## SiSn [Pmma], -1% uniaxial strain along [010]
GFN1-xTB (tight binding) results
softest optical mode frequency at q = 0 (negative if unstable): 18.38 cm-1

## LiH [Fm-3m], +1.6% uniaxial strain along [111], other dimensions held
PBEsol+D3(BJ) results
softest optical mode frequency at q = 0 (negative if unstable): 682.9 cm-1
relative permittivity εr (electronic contribution, averaged over directions): 4.836
directionally averaged long-wavelength refractive index: 2.199
extraordinary minus ordinary refractive index: -0.001
experiment: unstrained LiH (Fm-3m): electronic permittivity 3.6 (table mostly at 300 K), refractive index 1.9 (prism indices at 436-589 nm extrapolated to infinite wavelength)

## LuSc₆AlN₈ [Pmm2, no. 25]
MACE-MPA-0 (machine-learned potential) results
softest optical mode frequency at q = 0 (negative if unstable): -166.6 cm-1

## ZrTa₂C₃ [P3̄m1, no. 164], +2.4% [0001] uniaxial strain, lateral dimensions fixed
r2SCAN results
softest optical mode frequency at q = 0 (negative if unstable): 85.53 cm-1

## rhombohedral Bi [R-3m], -1% biaxial strain in the (0001) plane
vdW-DF results
softest optical mode frequency at q = 0 (negative if unstable): 93.48 cm-1

## Ac₂ZnSn [Fm3̄m, no. 225], (001)-plane biaxial strain: +1%
r2SCAN results
softest optical mode frequency at q = 0 (negative if unstable): 78.91 cm-1

## hafnium oxide (HfO₂) [Pca2₁, no. 29], (001)-plane biaxial strain: +2%
PBEsol results
softest optical mode frequency at q = 0 (negative if unstable): 113.8 cm-1
relative permittivity εr (electronic contribution, averaged over directions): 5.073
directionally averaged long-wavelength refractive index: 2.252
experiment: unstrained HfO2 (phase not stated): electronic permittivity 4 (refractive index squared), refractive index 1.95 (infrared)

## hcp Pt [P63/mmc]
MACE-MPA-0 (machine-learned potential) results
softest optical mode frequency at q = 0 (negative if unstable): -27.09 cm-1

## Pt₃Hg₃Mg₂ [Pm, no. 6]
PET-OMat-S (machine-learned potential) results
softest optical mode frequency at q = 0 (negative if unstable): 31.15 cm-1

## Ba₂Zn₃As₂O₂ [I4/mmm, no. 139]
PBEsol results
softest optical mode frequency at q = 0 (negative if unstable): 52.99 cm-1

## lutetium tantalate (LuTaO₄) [P4̄m2, no. 115]
PBE results
softest optical mode frequency at q = 0 (negative if unstable): -162.0 cm-1

## antimony triiodide (SbI₃), 2D sheet, -0.8% equibiaxial in-plane strain
PET-OMat-S (machine-learned potential) results
softest optical mode frequency at q = 0 (negative if unstable): 27.70 cm-1